First-principles data

manganese tungsten oxide in No. 13 by PBE -> formation enthalpy -1.96 eV/atom [experimental value: formation enthalpy = -1305 kJ/mol (monoclinic, 298 K)]
LaPt in No. 63 by revTPSS -> a 3.944 angstrom, lattice parameter b 11.003 angstrom, lattice parameter c 4.552 angstrom [experimental value: a = 3.974, b = 11.037, c = 4.558 Å (on the paper's own axes)]
La3Si2 in P4/mbm by MS2 -> V/N 27.5 Å3/atom
inverse spinel diiron nickel tetraoxide in No. 74 by r2SCAN -> a 5.887 angstrom, lattice parameter b 5.886 angstrom, lattice parameter c 8.257 angstrom
CeSn3 in No. 221 by PBE+D3 -> stiffness matrix element C33 103 GPa, stiffness matrix element C44 47.0 GPa, stiffness matrix element C66 47.0 GPa
trigonal trimagnesium diantimonide by HSE06 -> a 4.568 angstrom, lattice parameter c 7.211 angstrom [experimental value: a = 4.568, c = 7.229 Å (α)]
Gd5Si3 in P63/mcm by B3LYP -> formation enthalpy -0.66 eV/atom
Rb3Sb2Br9 in No. 164 by PBEsol -> a 7.764 angstrom, lattice parameter c 9.599 angstrom [experimental value: a = 7.939, c = 9.718 Å (diffraction)]
sylvanite AgAuTe4 by B3LYP (remark: without LO-TO splitting) -> highest optical phonon frequency at Γ 172 1/cm [experimental value: highest zone-centre phonon = 158 cm⁻¹ (300 K, polarized Raman)]
russellite bismuth tungsten oxide by r²SCAN, corrected for spin-orbit coupling -> formation enthalpy -1.73 eV/atom [experimental value: formation enthalpy = -1441 kJ/mol, or -1.659 eV/atom (oxide-melt solution calorimetry)]
rock-salt CsF in Fm-3m by HSEsol (remark: of the electrons alone, at long wavelengths) -> optical index n 1.51, Δn 0.000 [experimental value: refractive index = 1.469 (long-wavelength limit, n infinity; sixfold-coordinated structure)]
lanthanum iron oxide perovskite in No. 62 by vdW-DF3-opt2 -> net spin moment 0.58 μB/atom [experimental value: saturation moment per atom = 0.0088 μB (orthorhombic perovskite, single crystal, in a saturating field, weak ferromagnetic moment of canted antiferromagnet)]